Computed values

r2SCAN run on lithium platinum hydride (LiPtH3) in Pm-3m, #221 finished: volume = 9 Å³/atom
r²SCAN+rVV10 run on Hg2Zn2S3O12 in C2/c, #15 finished: volume = 13 Å³/atom
r²SCAN+rVV10 run on silver gold fluoride (AgAuF4) in I4/mcm, #140 finished: volume = 14 Å³/atom; vs experimental value: volume = 15.12 Å³/atom (diffraction)
r2SCAN run on CsY2S3 in P-3m1 finished: volume = 26 Å³/atom
HSE06+D3 run on HgIBr in Cmc21, #36 finished: volume = 35 Å³/atom
r²SCAN+D4 run on mercury aluminum sulfide (HgAl2S4) in I-4, #82 finished: volume = 22 Å³/atom; vs experimental value: volume = 22.07 Å³/atom (diffraction)
r2SCAN run on intermetallic LiMg2Ir in Fm-3m, #225 finished: volume = 16 Å³/atom
r2SCAN run on hafnium cobalt germanide (HfCoGe) in Pnma, #62 finished: volume = 15 Å³/atom
r²SCAN+D4 run on NOClF4 in I4cm, #108 finished: volume = 14 Å³/atom
r²SCAN+D4 run on Cd2BiAs3Cl4 in Pm, #6 finished: volume = 27 Å³/atom
r²SCAN+rVV10 run on ScSe in P63/mmc finished: volume = 20 Å³/atom; vs experimental value: ScSe (Fm-3m): volume = 20.09 Å³/atom (diffraction)
r2SCAN run on Ni6SiTe2 in I4mm finished: volume = 14 Å³/atom
PBE run on Hf2Ta5Pd in P4/mmm finished: volume = 19 Å³/atom
r2SCAN run on protactinium selenide (PaSe) in P-6m2, #187 finished: volume = 25 Å³/atom
HSE06+D3 run on GaNH6 in P21/m, #11 finished: volume = 10 Å³/atom
r2SCAN run on K2Si4O9 in P63/m finished: volume = 12 Å³/atom; vs experimental value: volume = 12.00 Å³/atom (diffraction)